Simulation summary

Ni5Hf in Cmmm, #65 (-3% biaxial strain in the (100) plane) was studied in HISS, where its theoretical VBM–CBM gap equals 0.00 eV.
MgPbF6 in R-3 was studied in QSGW, where its theoretical VBM–CBM gap equals 9.13 eV.
Within LDA (VWN), InAuNi in Imma, #74 is found to have a theoretical VBM–CBM gap of 0.00 eV.
Zn4MgSSe4 in R3m, #160 (at 3 GPa) was studied in DD-PBE0, where its theoretical VBM–CBM gap equals 2.85 eV.
GeSi4C4Sn in I-4, #82 (-0.75% uniaxial strain along [001]) was studied in r2SCAN meta-GGA, where its theoretical VBM–CBM gap equals 1.28 eV.
Within HSE06 hybrid DFT, ordered Si0.5Sn0.5 in P63mc, #186 (-0.5% biaxial strain in the (0001) plane) is found to have a theoretical VBM–CBM gap of 0.99 eV.
Within HSE06 hybrid DFT, ordered Ta0.5Nb0.5P in Pmm2, #25 (-1.5% biaxial strain in the (010) plane) is found to have a theoretical VBM–CBM gap of 0.00 eV.
Within RS-DDH, InGaZnO4 in R3m is found to have a theoretical VBM–CBM gap of 3.43 eV. In experiments on InGaZnO4 (R-3m), the band gap is 3.27 eV (powder, optical gap).
Within HSEsol, AlLiK2H6 in Fm-3m, #225 is found to have a theoretical VBM–CBM gap of 3.34 eV.
Within optB88-vdW, gamma-TiCu in P4/nmm (-2.4% biaxial strain in the (100) plane) is found to have a theoretical VBM–CBM gap of 0.00 eV.
Within HSE06+D3, HfSe2 in R-3m (-1.5% biaxial strain in the (0001) plane) (remark: doubtful: two programs disagree under rev-vdW-DF2) is found to have a theoretical VBM–CBM gap of 0.83 eV. As measured, unstrained HfSe2 (P-3m1) has a band gap of 1.1 eV.
SrAgIrGe2 in I-4m2 was studied in HSE06 hybrid DFT, where its theoretical VBM–CBM gap equals 0.00 eV.
Cu3Ti-type SnCu3 (+4.5% shear strain between [010] and [100]) was studied in r2SCAN meta-GGA, where its theoretical VBM–CBM gap equals 0.00 eV. Experiment gives unstrained SnCu3 (phase not stated) a band gap of 0 eV (a metal, no gap).
Within DFT-LDA, Tl2MgSiSe4 in I-42m, #121 is found to have a theoretical VBM–CBM gap of 0.31 eV.
IrLiSe2 in P-3m1, #164 was studied in HSE06 hybrid DFT, where its theoretical VBM–CBM gap equals 1.68 eV.
Within HSE06 hybrid DFT, Hg2Cd2SeTe3 in R3m, #160 is found to have a theoretical VBM–CBM gap of 0.31 eV.